AlAsPTl [P3m1, trigonal] by GGA-PBEsol -> mass density 5.637 g/cc, ⟨dNN⟩ 2.450 Å, lattice parameter along the a axis 4.119 Å, length of lattice vector c 6.760 Å, average Tl-site bond length (4 nearest neighbors) 2.591 Å
ReS2TaTe2 [P-6m2, hexagonal] by PBE+D3(BJ) -> mass density 9.523 g/cc, ⟨dNN⟩ 2.588 Å, lattice parameter along the a axis 3.331 Å, length of lattice vector c 12.46 Å, average Ta-site bond length (6 nearest neighbors) 2.474 Å
ordered Cd0.5Zn0.5Se0.5Te0.5 [R3m, rhombohedral] by GGA-PBEsol -> mass density 5.702 g/cc, ⟨dNN⟩ 2.535 Å, lattice parameter along the a axis 4.296 Å, length of lattice vector c 21.01 Å, average Zn-site bond length (4 nearest neighbors) 2.580 Å
HfS2Se2Sn [Pm, monoclinic] by PBE+D3(BJ) -> mass density 6.011 g/cc, ⟨dNN⟩ 2.580 Å, lattice parameter along the a axis 5.971 Å, b 3.681 Å, length of lattice vector c 6.528 Å, lattice parameter β (conventional cell) 91.17 °
barium cerium tin oxide Ba2CeSnO6 [P4/mmm, tetragonal] by GGA-PBEsol -> mass density 6.669 g/cc, ⟨dNN⟩ 2.278 Å, lattice parameter along the a axis 6.033 Å, length of lattice vector c 4.306 Å, average Sn-site bond length (6 nearest neighbors) 2.089 Å
B2 NiTi [Pm-3m] by GGA-PBE -> mass density 6.484 g/cc, ⟨dNN⟩ 2.607 Å, lattice parameter along the a axis 3.011 Å, average Ni-site bond length (8 nearest neighbors) 2.607 Å [experiment: density = 6.5 g/cm³ (β), a = 3.015 Å]
AlBP2 [P-6m2, hexagonal] by PBE+D3(BJ) -> mass density 2.137 g/cc, ⟨dNN⟩ 2.097 Å, lattice parameter along the a axis 3.632 Å, average P-site bond length (3 nearest neighbors) 2.097 Å
Cl3Mn3N [Pm-3m, cubic] by GGA-PBEsol -> mass density 4.220 g/cc, ⟨dNN⟩ 2.412 Å, lattice parameter along the a axis 4.823 Å, average Mn-site bond length (6 nearest neighbors) 2.412 Å
As4CdIn4Te [R3m, rhombohedral] by GGA-PBE -> mass density 5.381 g/cc, ⟨dNN⟩ 2.692 Å, lattice parameter along the a axis 4.420 Å, length of lattice vector c 54.66 Å, average Te-site bond length (4 nearest neighbors) 2.842 Å
ordered KBr0.5Cl0.5 [P4/mmm, tetragonal] by GGA-PBEsol -> mass density 2.859 g/cc, ⟨dNN⟩ 3.317 Å, lattice parameter along the a axis 5.414 Å, length of lattice vector c 3.835 Å, average K-site bond length (8 nearest neighbors) 3.317 Å
PSe3Si [C2/m, monoclinic] by rev-vdW-DF2 -> mass density 4.241 g/cc, ⟨dNN⟩ 2.338 Å, lattice parameter along the a axis 7.202 Å, b 10.43 Å, length of lattice vector c 6.719 Å, lattice parameter β (conventional cell) 113.3 °
MnSi [Pm-3m] by GGA-PBEsol -> mass density 6.429 g/cc, ⟨dNN⟩ 2.406 Å, lattice parameter along the a axis 2.778 Å, minimum Mn–neighbor distance d_min 2.406 Å [experiment: MnSi (P213): density = 5.9 g/cm³ (288 K)]